DFT results

* Sc2InSe (space group P63/mmc): DFT-HSE06 calculated band gap 0.00 eV
* Mn₂Co₃Au₃ (space group Pmmm): HISS (remark: doubtful: it relaxed to a cell whose proportions differ from the given one's by over 8%) volume 15.5 Å³/atom
* Si5GeC4 (space group Imm2), -1% uniaxial strain along [100]: DFT-r2SCAN calculated band gap 0.00 eV
* SnCd₃SeTe₃ (space group R3m): PET-OMAD-S (machine-learned potential) formation energy -0.31 eV/atom
* FeRhNi₆ (space group Fmmm): MACE-MPA-0 (machine-learned potential) volume 11.6 Å³/atom
* Ag₄TeS₅ (space group I4/m), under 2.5 GPa: DFT-HSE06 calculated band gap 0.00 eV
* Ta₅Al (space group C2/m): DFT-r2SCAN lattice constant a 10.34 Å, lattice constant b 3.484 Å, lattice constant c 6.188 Å, density 14.52 g/cm³, mean distance to the nearest neighbour 2.842 Å, β of the conventional cell 107.1 °
* K3TaSe4 (space group I-42m): DFT-r2SCAN (remark: doubtful) hole mass (harmonic mean over directions) 3.996 m_e
* Pd₂AuTl (space group P4₂/mmc): SCAN (remark: doubtful: it includes the strain energy of another functional's geometry) formation energy -0.14 eV/atom
* MnCu2Ga (space group F-43m): DFT (LDA) density of states within about 0.2 eV of the Fermi level 0.501 states/eV per atom, mean Fermi velocity 5.032 10⁵ m/s, spin polarisation near the Fermi level -23.48 %, largest spin moment on one atom 2.822 μB, energy relative to the Fm-3m structure -4.32 meV/atom
* NaSnF₂I (space group P2₁/m): MS2 calculated band gap 2.98 eV
* C₄H₅N₃O₂ (space group P1), -2% uniaxial strain parallel to [010]: DFT-r2SCAN hole mass (harmonic mean over directions) 1.630 m_e
* C₅FeSe₅ (space group C2/c): rVV10 hole mass (harmonic mean over directions) 1.116 m_e
* Pt₃Al (space group Pmmn): EAM (force field) volume 15.2 Å³/atom
* BaPdSe₂O₆ (space group C2/c): DD-RSH-CAM calculated smallest direct gap 5.819 eV
* orthorhombic SiSe₂, (001) biaxial strain, ε = +1.5%: rev-vdW-DF2 volume 28.5 Å³/atom; vs experiment: unstrained SiSe2 (Ibam): volume 28.25 Å³/atom (diffraction)
* Li₂MoSe₄ (space group Fd3̄m): DFT-HSE06 calculated smallest direct gap 1.019 eV, hole mass (harmonic mean over directions) 0.472 m_e
* C₁₀H₄Bi₂S₂ (space group P2₁/c): PBEsol+D3(BJ) density of states within about 0.4 eV of the Fermi level 0.096 states/eV per atom
* SrLa2Ag3Au3 (space group P-62m): DFT-r2SCAN formation energy -0.60 eV/atom
* C₆Al₂Cl₁₀N₂S₄ (space group P1̄): HSE06+D3 calculated band gap 1.51 eV
* TaWS4 (space group P-6m2): r2SCAN+D3(BJ) formation energy -1.10 eV/atom
* Pt₅SSe₈Te (space group P3m1), (0001) biaxial strain, ε = -1%: r2SCAN-L (remark: doubtful) density of states within about 0.4 eV of the Fermi level 0.256 states/eV per atom
* Al₃GaBP₅ (space group Cm), -2% uniaxial strain parallel to [001]: DFT-HSE06 volume 18.3 Å³/atom
* TiRuAl (space group Amm2), +1.5% uniaxial strain parallel to [001]: DFT-r2SCAN volume 15.4 Å³/atom